First-principles data

At the r2SCAN level, tetragonal Al$_{2}$Ga$_{2}$Yb in I4/mmm, No. 139 shows a ρ of 6.357 g/cm3 and a ⟨d$_{NN}$⟩ of 2.649 Å. At the r2SCAN level, LaY3Hf4O14 in R-3m (-1.5% biaxial strain in the (0001) plane) shows a cell volume per atom of 13.0 Å³ per atom. At the PET-MAD-S 1.6 (machine-learned potential) level, Hf4ZrN4 in I4/m shows a formation enthalpy of -1.77 eV atom⁻¹. At the PBEsol+DMFT level, tetragonal GaAuCu$_{2}$Se$_{4}$ in I$\bar{4}$2m, No. 121 (+1% biaxial strain in the (100) plane) shows a calculated band-gap energy of 0.00 eV. At the PBEsol level, monoclinic Mg$_{2}$V$_{2}$O$_{7}$ (magnesium pyrovanadate) in C2/m, No. 12 shows a cell volume per atom of 12.0 Å³ per atom. Experiment gives Mg2V2O7 (P-1) a volume of 12.13 Å³/atom (diffraction). According to rVV10, LaFe2CoC in P4/mmm (remark: doubtful: it includes the strain energy of another functional's geometry) has a formation enthalpy of 0.16 eV atom⁻¹. According to PBEsol, KBiHf2O6 in Amm2 has a harmonic mean of the directional hole effective masses of 1.730 m_e. According to HSE06, orthorhombic NiCoTa$_{4}$ in F222, No. 22 has a calculated band-gap energy of 0.00 eV. At the r2SCAN level, KNaMnH6 in P4/nmm shows a m$_{e}$* of 0.60 m_e. At the v2-sregTM level, PuCo2 in Fd-3m (remark: doubtful) shows a calculated band-gap energy of 0.00 eV. According to PET-OMat-S (machine-learned potential), monoclinic Ag$_{3}$Au$_{4}$Mn$_{2}$ in C2/m, No. 12 has a lowest optical phonon frequency at Γ (imaginary shown as negative) of 50.68 cm^-1. According to r²SCAN+D3(BJ), triclinic C$_{8}$H$_{7}$BrO$_{2}$ in P$\bar{1}$, No. 2 has an a of 7.075 Å, a length of lattice vector b of 7.653 Å, a c-axis length of 7.765 Å, a ρ of 1.907 g/cm3, a ⟨d$_{NN}$⟩ of 1.186 Å and a minimum distance from C to its nearest neighbors of 1.081 Å. In experiments on C8H7BrO2 (P-1), a = 7.11, b = 7.747, c = 7.835 Å (single crystal, 173 K, single-crystal X-ray diffraction, on the paper's own axes).